compound & symmetry & theory & r2SCAN gap without the coupling [eV] & experiment \\
\hline
rhombohedral B$_{6}$BaLi$_{3}$NaO$_{12}$ & R-3 & DFT-r2SCAN & 5.97 & - \\
monoclinic AgBeBr$_{4}$K & P2$_{1}$/m & DFT-r2SCAN & 3.69 & - \\
Sr4GeBr4 & C2/m & DFT-r2SCAN & 0.61 & - \\
monoclinic CoRb$_{3}$Rh$_{2}$Se$_{6}$ & C2/m & DFT-r2SCAN & 1.04 & - \\
cubic CuH$_{2}$Rb & Fd-3m & DFT-r2SCAN & 2.37 & - \\
monoclinic Bi$_{5}$LaO$_{9}$ & Cm & DFT-r2SCAN & 1.67 & - \\
rhombohedral C$_{2}$N$_{2}$O$_{2}$Sr & R3c & DFT-r2SCAN & 4.47 & - \\
cubic Cs$_{2}$S$_{6}$ThU & Fm-3m & DFT-r2SCAN & 0.74 & - \\
C10H23N2O2PS2 & P-1 & DFT-r2SCAN & 3.94 & - \\
NaInGa2I4 & P2/m & DFT-r2SCAN & 1.28 & - \\
tetragonal Br$_{5}$Tl$_{3}$Zn & I4/mcm & DFT-r2SCAN & 3.27 & - \\
cubic Ba$_{2}$O$_{6}$TeZn & Fm-3m & DFT-r2SCAN & 1.56 & Ba2O6TeZn (12-layer polytype, R-3m): band gap 3.52 eV (powder, UV-visible absorption) \\
orthorhombic Cl$_{2}$N$_{2}$O$_{4}$PdRb$_{2}$ & Cmce & DFT-r2SCAN & 1.98 & - \\
monoclinic GaHO$_{5}$S & C2/c & DFT-r2SCAN & 4.97 & - \\
SrSO4 & Cmcm & DFT-r2SCAN & 6.56 & - \\
C14H8Cl2O2 & P2/c & DFT-r2SCAN & 2.35 & - \\